Li5CdCu4 [Cmmm] | PBEsol | volume 13.9 Å³ per atom
SrLaNaSSe2 [Cmcm] | PET-OMat-S (machine-learned potential) | volume 27.9 Å³ per atom
In4PBiSb2 [R3m] | LDA | volume 32.1 Å³ per atom
Hf2PtH2 [I4/mmm] | r²SCAN+SOC | volume 12.5 Å³ per atom
SF6 [Im-3m], at 8 GPa | HSE06+D3 | volume 10.8 Å³ per atom; vs expt.: SF6 (C2/m) at ambient pressure: volume 12.64 Å³/atom (diffraction)
ZnYSn2 [I4/mmm] | PET-OMat-S (machine-learned potential) | volume 23.6 Å³ per atom
cubic BAs [F-43m] | PBEsol | volume 13.7 Å³ per atom; vs expt.: volume 13.63 Å³/atom (diffraction)
Zn3AgAl2 [Pm] | SevenNet-l3i5 (machine-learned potential) (remark: doubtful: it relaxed to a cell whose proportions differ from the given one's by over 8%) | volume 16.3 Å³ per atom
YAu2Al [Fm-3m] | SCAN | volume 19.2 Å³ per atom
MgNaAgSnS4 [I-4] | LDA | volume 23.5 Å³ per atom
CoCuAl [I4mm], -2.4% uniaxial strain along [110] | BEEF-vdW | volume 12.0 Å³ per atom
Sb4Se3 [Pnma] | r²SCAN+D3(BJ) | volume 32.9 Å³ per atom
HgSnSe [Cmme], -2% biaxial strain in the (001) plane | rVV10 | volume 27.6 Å³ per atom
GaSH [P-6m2] | r2SCAN | volume 12.0 Å³ per atom
G-phase MnAl12 | HSE06 | volume 15.7 Å³ per atom
Be6S5O [P31m] | PET-MAD-S 1.6 (machine-learned potential) | volume 13.0 Å³ per atom
Ga2AlBSb4 [P3m1], -2% biaxial strain in the (0001) plane | MACE-MPA-0 (machine-learned potential) | volume 26.1 Å³ per atom
Ca3NbVO8 [Cm] | PBEsol | volume 13.7 Å³ per atom
HfCrSi2C4 [P3m1] | r2SCAN | volume 11.9 Å³ per atom
Hf3Si [Pm-3m] | LDA | volume 18.2 Å³ per atom
MgTe [P42/mnm], at 1 GPa | optB88-vdW | volume 35.4 Å³ per atom; vs expt.: MgTe (P63mc) at ambient pressure: volume 33.00 Å³/atom (diffraction)
chalcopyrite CuGaS2 | HSE06 | volume 19.0 Å³ per atom; vs expt.: volume 18.72 Å³/atom (diffraction)
TiGeO4 [Pmn21] | r2SCAN | volume 9.9 Å³ per atom
ordered BaSi0.75Ge0.25O3 [P1] | HSE06 | volume 16.4 Å³ per atom
MgZnHg4Se4Te2 [Cm], at 4 GPa | PBEsol | volume 27.0 Å³ per atom
Ta3Ir5 [Amm2], at 6 GPa | PET-MAD-S 1.6 (machine-learned potential) | volume 15.1 Å³ per atom
3R-MoSe2 [R3m], -1.2% biaxial strain in the (0001) plane | CHGNet 0.3.0+D3(BJ) (machine-learned potential) | volume 19.5 Å³ per atom
Ti6GaN [R-3] | vdW-DF3-opt1 | volume 14.8 Å³ per atom
TaRu2 [Cmmm] | r2SCAN | volume 14.9 Å³ per atom
ordered MoSSe0.5Te0.5 [Cm], -1% biaxial strain in the (100) plane | r²SCAN+D3(BJ) | volume 19.9 Å³ per atom
HfZr2Ni3 [P4/mmm] | PBEsol | volume 15.8 Å³ per atom
La2Rh [R-3m] | HSE06 | volume 32.9 Å³ per atom